C15 ZrV2 (#227) by GGA-PBE => average DOS within approximately ±0.2 eV of the Fermi level 2.082 states/eV per atom
Hf2NbC2N (#107), at the lattice parameters of Hf2ZrC2N by DFT-LDA => average DOS within approximately ±0.2 eV of the Fermi level 0.309 states/eV per atom
inverse perovskite Ti3InC by vdW-DF2 => average DOS within approximately ±0.2 eV of the Fermi level 0.803 states/eV per atom
TiRhAl2 (P-6m2), on the lattice of TiAgAl2 by GGA-PBEsol => average DOS within approximately ±0.2 eV of the Fermi level 0.868 states/eV per atom, ⟨v_F⟩ 3.001 10⁵ m/s, orientationally averaged unscreened plasma frequency 4.226 eV, intraband plasma frequency ω_p (E ∥ ab) 4.675 eV, c-axis unscreened plasma energy 3.143 eV, orientation-averaged ρλ product 10.35 10⁻¹⁶ Ω m²
W (Im-3m), -3% biaxial strain in the (001) plane by DFT-LDA => average DOS within approximately ±0.2 eV of the Fermi level 0.495 states/eV per atom, ⟨v_F⟩ 8.589 10⁵ m/s, orientationally averaged unscreened plasma frequency 8.489 eV, intraband plasma frequency ω_p (E ∥ ab) 8.577 eV, c-axis unscreened plasma energy 8.309 eV, orientation-averaged ρλ product 6.693 10⁻¹⁶ Ω m²; vs measured: W (Im-3m): product of resistivity and mean free path = 10.1 10⁻¹⁶ Ω m² (film, by Fuchs' model, Fuchs-Sondheimer fit of resistivity against thickness); unstrained W (Im-3m): plasma energy = 6.4 eV, plasma energy = 7 eV (infrared surface-wave interferometry), plasma energy = 6.41 eV (Drude fit by eye to infrared optical constants)
Ta (#229), +1% equibiaxial strain in (001) by GGA-PBE => average DOS within approximately ±0.2 eV of the Fermi level 1.369 states/eV per atom, ⟨v_F⟩ 5.785 10⁵ m/s, orientationally averaged unscreened plasma frequency 8.613 eV, intraband plasma frequency ω_p (E ∥ ab) 8.523 eV, c-axis unscreened plasma energy 8.790 eV, orientation-averaged ρλ product 4.343 10⁻¹⁶ Ω m²; vs measured: unstrained Ta (Im-3m): plasma energy = 6.2 eV, plasma energy = 7.2 eV (295 K, Drude fit)
tetragonal LaC2 (#139) by GGA-PBEsol => average DOS within approximately ±0.2 eV of the Fermi level 0.327 states/eV per atom, ⟨v_F⟩ 7.478 10⁵ m/s, G_Hill 36.11 GPa, aggregate Young's modulus Y (VRH) 96.89 GPa, single-crystal elastic constant C11 142.6 GPa, single-crystal elastic constant C12 93.28 GPa
NiS (#194), at the lattice parameters of NiSe by GGA-PBE => average DOS within approximately ±0.2 eV of the Fermi level 0.881 states/eV per atom, ⟨v_F⟩ 2.980 10⁵ m/s, highest spin magnetic moment among all atomic sites 0.000 μB; vs measured: unstrained NiS (NiAs type, P63/mmc): ordered moment = 1.66 μB (for Ni, 4.2 K, neutron diffraction)
NaMoO2 (#166) by GGA-PBEsol => average DOS within approximately ±0.2 eV of the Fermi level 0.267 states/eV per atom, ⟨v_F⟩ 6.503 10⁵ m/s, G_Hill 99.29 GPa, aggregate Young's modulus Y (VRH) 249.1 GPa, single-crystal elastic constant C11 338.4 GPa, single-crystal elastic constant C12 101.0 GPa
LuCdGe (#186) by r²SCAN => average DOS within approximately ±0.2 eV of the Fermi level 0.318 states/eV per atom
B1 TaC, at 12 GPa by r²SCAN => average DOS within approximately ±0.2 eV of the Fermi level 0.292 states/eV per atom, ⟨v_F⟩ 10.26 10⁵ m/s, orientationally averaged unscreened plasma frequency 8.630 eV, orientation-averaged ρλ product 6.851 10⁻¹⁶ Ω m²; vs measured: TaC (Fm-3m) at ambient pressure: plasma energy = 7.9 eV (fit to optical phase data)
Cu3Au-type Pt3In by SCAN => average DOS within approximately ±0.2 eV of the Fermi level 0.660 states/eV per atom, ⟨v_F⟩ 4.144 10⁵ m/s